Simulation summary

Calculations on Li7VO6 (space group R3) with PET-OMat-S (machine-learned potential) yield a bulk elastic modulus of 94 GPa.
Calculations on titanium(IV) sulfide (space group #164) with PBE+D3(BJ) yield a bulk elastic modulus of 46 GPa. In the lab, it shows a bulk modulus of 45.9 GPa.
With MACE-MPA-0 (machine-learned potential), we obtain for Nb3CP2 (space group P-3m1) a bulk elastic modulus of 159 GPa.
Calculations on ZrPtS₄ (space group #12) with PET-OMAD-S+D3(BJ) (machine-learned potential) yield a bulk elastic modulus of 46 GPa.
With PET-OMat-S (machine-learned potential), we obtain for Li₂VSe₂ (space group #42) a bulk elastic modulus of 31 GPa.
With GFN1-xTB (tight binding), we obtain for SiSn (space group P63mc) a bulk elastic modulus of 63 GPa.
With r²SCAN+rVV10, we obtain for Se (space group Pmma) a bulk elastic modulus of 37 GPa. Experimentally, Se (hexagonal, P3121) has a bulk modulus of 9.1 GPa (298 K).
With GGA-PBEsol, we obtain for Sr₂CaGa₃Si₃H₃ (space group #146) a bulk elastic modulus of 57 GPa.
Calculations on wurtzite gallium(III) arsenide with GGA-PBE yield a bulk elastic modulus of 60 GPa. When GaAs (cubic, F-43m) is measured, the bulk modulus is 75 GPa.
With MACE-MPA-0 (machine-learned potential), we obtain for TiO2 (space group P42/mnm) (on the lattice of ZrO2) a bulk elastic modulus of 34 GPa. Measurements on unstrained TiO2 (rutile, P42/mnm) find a bulk modulus of 206 GPa.
With Stillinger-Weber (force field), we obtain for ordered Hg₀.₅Zn₀.₅Se (space group #156) a bulk elastic modulus of 59 GPa.
Calculations on Ca₂AuScO₄ (space group #123) with MACE-MPA-0 (machine-learned potential) yield a bulk elastic modulus of 103 GPa.
With PET-OMat-S (machine-learned potential), we obtain for FePtPdNi (space group #65) a bulk elastic modulus of 157 GPa.
With SevenNet-0 (machine-learned potential), we obtain for ThMoB4 (space group Cmmm) a bulk elastic modulus of 198 GPa.
With r²SCAN, we obtain for CuAl3 (space group Pm-3m) a bulk elastic modulus of 106 GPa.
Calculations on ordered AlP₀.₅As₀.₅ (space group #8) with PET-OMat-S (machine-learned potential) yield a bulk elastic modulus of 74 GPa.
Calculations on SnGe₂C (space group #187) with PET-OMAD-S (machine-learned potential) yield a bulk elastic modulus of 88 GPa.
With PET-OMat-S (machine-learned potential), we obtain for ordered NiGe₀.₅Si₀.₅ (space group #31) a bulk elastic modulus of 148 GPa.
With optB88-vdW, we obtain for ordered CdSe₀.₈Te₀.₂ (space group #44) a bulk elastic modulus of 43 GPa.
Calculations on AuAg2In (space group P3m1) with PET-OMat-S (machine-learned potential) yield a bulk elastic modulus of 67 GPa.
Calculations on Ba₂TiPbO₆ (space group #123) with MACE-MPA-0 (machine-learned potential) yield a bulk elastic modulus of 123 GPa.
Calculations on TiCo₆Ge₄Si₂ (space group #187) with PET-OMat-S (machine-learned potential) yield a bulk elastic modulus of 179 GPa.
Calculations on CuPt-ordered GaP₀.₅As₀.₅ with LDA yield a bulk elastic modulus of 81 GPa.
Calculations on CaZn3O4 (space group Amm2) with MACE-MPA-0+D3(BJ) (machine-learned potential) yield a bulk elastic modulus of 111 GPa.
Calculations on NbNi₄ (space group #87) with GGA-PBEsol yield a bulk elastic modulus of 230 GPa.
With SevenNet-l3i5 (machine-learned potential), we obtain for cubic diamond (carbon) a bulk elastic modulus of 451 GPa. Experimentally, it has a bulk modulus of 442 GPa (cubic, 298 K).
Calculations on cubic perovskite strontium hafnium oxide (external pressure of 4.5 GPa) with GGA-PBEsol yield a bulk elastic modulus of 194 GPa.
With PET-OMat-S (machine-learned potential), we obtain for zinc-blende iron mononitride (space group #216) a bulk elastic modulus of 254 GPa. Measurements on FeN (P63/mmc) find a bulk modulus of 198 GPa (synchrotron powder XRD in a diamond anvil cell).
With SevenNet-0+D3(BJ) (machine-learned potential), we obtain for NaLiMn₂O₄ (space group #3) a bulk elastic modulus of 99 GPa.
Calculations on HfZr₃Ru₂N₆ (space group #164) with MACE-MPA-0 (machine-learned potential) yield a bulk elastic modulus of 235 GPa.
Calculations on ordered LuSb₀.₇₅P₀.₂₅ (space group #221) with GGA-PBEsol yield a bulk elastic modulus of 74 GPa.
Calculations on ordered IrGe₀.₅Si₀.₅ (space group #31) with SevenNet-l3i5 (machine-learned potential) yield a bulk elastic modulus of 172 GPa.